First-principles data

KGdIr2S6 in P4/mmm, No. 123, pressurized to 4 GPa; GGA-PBE (remark: doubtful); mean atomic volume 19.7 Å3/atom
AuScSe2 in P3m1, No. 156, +2.4% biaxial strain parallel to (11-20), zero out-of-plane strain; GGA-PBEsol; strain energy 5.505 meV/atom; avg. in-plane stress (+ = tension) 1.497 GPa
PdPt2 in P-3m1, on the lattice of PdNi2; GGA-PBEsol; ⟨vF⟩ 4.812 10⁵ m/s; free-carrier plasma energy averaged over all directions 9.859 eV; in-plane Drude plasma frequency 9.849 eV; c-axis Drude plasma frequency 9.879 eV; directionally averaged resistivity–mean free path product 3.419 10⁻¹⁶ Ω m²; in-plane ρλ product 3.449 10⁻¹⁶ Ω m²
Li6LaYP4 in P2/m; GGA-PBEsol; calculated band gap 0.33 eV
MgZnO2 in R-3m; GGA-PBEsol; static dielectric constant κ 16.2
Ca2CuO2Br2, nanosheet, biaxially strained in plane by +1.6%; PET-OMAD-S (machine-learned potential) (remark: without LO-TO splitting); ω_max(Γ) 568 cm-1
MgCd2SSe2 in P-3m1, No. 164; LDA; formation energy from the elements -0.77 eV/atom
B1 zinc oxide; GGA-PBE (remark: doubtful); calculated band gap 0.70 eV; vs observed: ZnO (phase not stated): band gap = 3.2 eV (near room temperature)
tungsten ditelluride in Pmn2_1, No. 31; PBE+D3(BJ); mean atomic volume 24.7 Å3/atom
t-selenium; optB88-vdW (remark: doubtful: it relaxed to a cell whose proportions differ from the given one's by over 8%); bulk modulus B0 24 GPa; vs observed: bulk modulus = 9.1 GPa (hexagonal, 298 K)
TiMo5 in P2/m, No. 10; GGA-PBEsol; mean atomic volume 15.3 Å3/atom
antiperovskite Lu3InN in Pm-3m; GGA-PBE; mean atomic volume 20.5 Å3/atom; vs observed: volume = 20.39 Å³/atom (diffraction)
TaMoS4 in P-6m2, No. 187; LDA; mean atomic volume 17.5 Å3/atom
Sn2SSe, nanosheet; GGA-PBE (remark: doubtful: the k-points may have missed a band edge, or a crossing of bands); calculated smallest direct gap 1.110 eV
Ba2CaWS6 in I4/m; GGA-PBE; mean atomic volume 25.3 Å3/atom
low quartz (silica); LDA (remark: doubtful: the cell is unstable against strain in DFT); C44 49.79 GPa; vs observed: C44 = 58.2 GPa (α-quartz, single crystal, constant electric field)
In3AlO6 in R3, No. 146; HSE06@PBE; calculated band gap 3.06 eV
GaAlAs2 in Pmc2_1, No. 26; MACE-MPA-0 (machine-learned potential); formation energy from the elements -0.42 eV/atom
Pb3SnTi2O9 in P4mm, No. 99, (001) biaxial strain, ε = -1.5%; HSE03; calculated band gap 2.67 eV
HfZrSn2Se8 in C2, -3% biaxial strain in the (010) plane; PET-MAD-S 1.6+D3(BJ) (machine-learned potential); mean atomic volume 30.4 Å3/atom
W4SeS7 in Cm, No. 8, (100) biaxial strain, ε = -1%; r2SCAN+D3(BJ); calculated band gap 1.14 eV
Ni2GeSi in P21, +1.2% biaxial strain in the (001) plane; MACE-MPA-0 (machine-learned potential); strain energy 1.855 meV/atom; avg. in-plane stress (+ = tension) 2.023 GPa
Mg2CdZnS4 in I-42m, No. 121, (001) biaxial strain, ε = -1.2%; PET-MAD-S 1.6 (machine-learned potential); strain energy 1.231 meV/atom; avg. in-plane stress (+ = tension) -0.741 GPa
TiPtSi2 in P4/mmm, No. 123; MACE-MPA-0 (machine-learned potential); formation energy from the elements -0.60 eV/atom
Sc3Al2InN6 in P31m; rev-vdW-DF2; hole effective mass (harmonic mean over directions) 1.309 m₀
3R-molybdenum disulfide, +3.6% strain applied along the [11-20] axis; PET-OMat-S+D3(BJ) (machine-learned potential); wavenumber of the lowest-lying optical phonon at the Brillouin zone centre (negative if imaginary) 278.1 cm-1
CsK3Cl4 in Pm-3m; HSE; calculated smallest direct gap 5.815 eV
NiAs-type NbS in P63/mmc; SevenNet-0 (machine-learned potential); formation energy from the elements -0.90 eV/atom
HfTiSe2Te2, sheet, +1% uniaxial strain along a shortest lattice vector; GGA-PBE (remark: doubtful); average DOS within approximately ±0.2 eV of the Fermi level 0.276 states/eV per atom
MoReS2Se2 in P-6m2, No. 187, uniaxial [1-100] strain of +1%, laterally clamped; PBE+D3(BJ); average DOS within approximately ±0.2 eV of the Fermi level 0.414 states/eV per atom; strain energy 0.882 meV/atom; stress along the uniaxial loading direction (positive for tension) 1.714 GPa
Mg3Cd3S4Se2 in Cm; SevenNet-l3i5+D3(BJ) (machine-learned potential); bulk modulus B0 74 GPa
ZrVH4 in R-3m, No. 166; MACE-MPA-0 (machine-learned potential); wavenumber of the lowest-lying optical phonon at the Brillouin zone centre (negative if imaginary) 130.3 cm-1